## Au2PdSn [R3m]
TM results
volume: 19.4 Å³ per atom

## Ba2Pb2As2O [I4/mmm]
MACE-MPA-0 (machine-learned potential) results
volume: 29.7 Å³ per atom

## MoAu5 [C2/m]
r2SCAN results
volume: 17.3 Å³ per atom

## C49 ZrSi2, -3% biaxial strain in the (001) plane
HISS results
volume: 15.7 Å³ per atom
experiment: unstrained ZrSi2 (Cmcm): volume = 16.71 Å³/atom (diffraction)